compound  space group  system  method  result  experimental value
TaCo6Al  P-6m2  -  r2SCAN  cell length a 5.073 Å; c 4.182 Å  -
PdAu3In  C2/c  -  r2SCAN  cell length a 4.095 Å; lattice parameter b 21.55 Å; c 3.968 Å  -
La$_{2}$CdZnP$_{2}$O$_{2}$  P$\bar{4}$m2  -  PBEsol  cell length a 4.068 Å; c 8.864 Å; D$_{calc}$ 6.221 g/cm^3; ⟨d$_{NN}$⟩ 2.470 Å; mean nearest-neighbour (NN) distance of phosphorus for a coordination number of 4 2.577 Å  -
Ca$_{2}$In$_{2}$Bi$_{3}$  C2/m  -  r2SCAN  cell length a 8.372 Å; lattice parameter b 5.086 Å; c 11.42 Å; D$_{calc}$ 6.591 g/cm^3; ⟨d$_{NN}$⟩ 3.098 Å; interaxial angle β in the conventional cell 103.9 degrees  -
G-phase MnAl$_{12}$  -  substitutional Au impurity at the Al site, doped with 2.08% gold  r2SCAN  cell length a 7.419 Å; average bond length at the dopant site (11 nearest neighbors) 2.774 Å; per-atom volume change ΔV/V$_{0}$ 0.218 %  -
ScIn$_{3}$Al$_{4}$N$_{8}$  P3m1  -  r2SCAN  cell length a 3.314 Å; c 21.56 Å  -
Ba2BiInSe5  Cmc21  -  HSE06  cell length a 4.327 Å; lattice parameter b 19.29 Å; c 13.34 Å  a = 4.328, b = 19.117, c = 13.181 Å (293 K, diffraction, on the paper's own axes)
PtCu8  I4/mmm  -  r2SCAN  cell length a 7.682 Å; c 3.650 Å  -